Compound; Space group; System; Theory; Result; expt.
Ta4Li3O12; P1; -; DFT-r2SCAN; E_form -2.8 eV atom⁻¹; -
ZnNi3Sc3; Cmcm; -; Meep, on r2SCAN; "wire-grid polarizer extinction ratio at 365 nm 26.9 dB; optical transmission through the wire-grid polarizer (WGP) at 365 nm 66 %"; -
ScAg2In4; I4/mmm; -; r2SCAN, for the best-conducting or the mean polarisation; energy of the lowest-lying plasmon mode for the most conducting or the mean polarization 11.22 eV; -
Sc4CaSi3O13; P6_3; temperature: 300; DFT-HSE06; "maximum directional lattice thermal conductivity κ_lat at room temperature (BTE with HSE06 force constants) 4.77 W/m·K; mean phonon thermal conductivity κph at room temperature for isotopically pure material (Boltzmann transport, HSE06) 3.57 W/m·K; 4ph share of the total scattering rate of heat-carrying phonons at room temperature (HSE06 phonon BTE) 8.8 %; κ-weighted median phonon MFP (HSE06, BTE, 300 K) 29.0 nm; HSE06 lattice thermal conductivity in the a direction at room temperature from the phonon BTE 2.92 W/m·K; HSE06 phonon thermal conductivity in the b direction at room temperature from Boltzmann transport theory 2.92 W/m·K"; -
Al2CaGe2; P-3m1; -; DFT-PBEsol; ρ(300 K) 54 uOhm cm; -
YBiTe3; R3m; -; r2SCAN+rVV10; mean atomic volume 35 Å^3/atom; -
CuZr2Ge4; Cmcm; -; r2SCAN+rVV10; mean atomic volume 17 Å^3/atom; -
Ba3Fe3TaSi2O14; P321; -; DFT-r2SCAN; "highest Γ-point phonon frequency without LO–TO splitting 989 1/cm; IR intensity ratio I_max/ΣI 21 %; integrated intensity of the strongest infrared band 4449 km/mol per formula unit; volume-normalised total infrared band strength 63.03 km/mol per Å³; position of the strongest IR band 537 1/cm"; -
rubidium stannate; Cmcm; -; DFT-HSE06; calculated electronic band gap 4.0 eV; -
InGeTe3; P-31m; -; DFT-r2SCAN; calculated Kane energy EP of the lowest direct interband transition 0.03 eV; -
spinel ZnGa2O4; Fd-3m; temperature: 300; Boltzmann equation in r2SCAN; "avg. lattice thermal conductivity (LTC) at room temperature with the r2SCAN meta-GGA 23.8 W/m·K; lowest principal lattice thermal conductivity at room temperature from the phonon Boltzmann equation with r2SCAN force constants 23.80 W/m·K; κL anisotropy (max/min) at room temperature from the r²SCAN phonon BTE 1.00; average phonon linewidth-to-frequency ratio at room temperature from the Boltzmann transport equation with r2SCAN 1.54 %; coherence fraction κC/(κP + κC) at room temperature from r2SCAN BTE calculations 3.28 %"; thermal conductivity = 22.1 W/(m K) (single crystal, 295 K, laser flash diffusivity)
Sn2Sr5As6; Pbam; -; r2SCAN+rVV10; "D_calc 5.00 g/cm3; energy relative to the most stable decomposition products -17 meV/atom; cohesive energy of the solid 3.79 eV atom⁻¹"; -
Hf3MgO; Cmcm; -; r2SCAN with the coupling to phonons; r2SCAN Sommerfeld coefficient 8.67 mJ/(mol K²); -
Ti3HfN4; Cmmm; -; G₀W₀@r2SCAN; "G0W0 electron lifetime at 2 eV 2.7 fs; G₀W₀ IMFP for 2 eV electrons 0.59 nm; G₀W₀ IMFP for 5 eV electrons 0.3 nm; hot-hole lifetime at 2 eV (G0W0) 4.2 fs; hot-hole inelastic mean free path λh at 2 eV from one-shot GW 3.4 nm"; -
(010) Ga2Mg2SrN4 surface; Cm; -; DFT-r2SCAN; E_surf 1.7 J/m2; -
WHo3B7; Cmcm; -; DFT-r2SCAN; "D_calc 9.69 g/cm3; energy relative to the most stable decomposition products -16 meV/atom; DOS at EF 0.12 per eV per atom"; -
CsCl-type CuSc; -; -; r2SCAN+rVV10; magnetic moment 0.0 Bohr magnetons per atom; -
germanium monoxide; P2_12_12_1; -; AMSET without the carriers' screening of phonons (r2SCAN's bands fitted to HSE06's, with spin-orbit coupling); "p-type carrier mobility at 600 K computed with AMSET 9 cm² V⁻¹ s⁻¹; (S²σ)_max for hole doping (AMSET, T = 600 K) 4.8 μW/(cm K²); S (AMSET, p = 10¹⁹ cm⁻³, T = 600 K) 372 μV K⁻¹; p-type zT_max at 600 K for an assumed κ_lat 0.23; second-best-axis μp at 600 K computed with AMSET 9 cm² V⁻¹ s⁻¹; Fröhlich scattering rate for holes in the pristine material at 600 K 165.7 per ps"; -
KPaO3; Pm-3m; -; r2SCAN with the gap of HSE06, with independent particles; n_max at 450 nm 1.97; -
lead-tin yellow type I (Pb2SnO4); P4_2/mbc; (100) surface; DFT-r2SCAN; E_surf 0.4 J/m2; -
Pt2Te3; R-3m; -; r2SCAN+rVV10; "spin polarization of the current (negative for minority spin) 0.00 %; √⟨v_F²⟩ 4.51 10⁵ m/s; smallest principal value of the plasma frequency tensor 0.99 eV; product of bulk resistivity and electron mean free path 43.7 10⁻¹⁶ Ω m²; best-axis ρλ product 31.9 10⁻¹⁶ Ω m²; resistivity times electron mean free path along the axis where the product is largest 165.7 10⁻¹⁶ Ω m²"; -
GaGeBr; Cmcm; -; DFT-r2SCAN; mean atomic volume 28 Å^3/atom; -
Ba2GeP2; P2_1/c; -; HSEsol; E_form -1.0 eV atom⁻¹; -
SnGe3Te4; R3m; -; r2SCAN+rVV10; E_form -0.1 eV atom⁻¹; -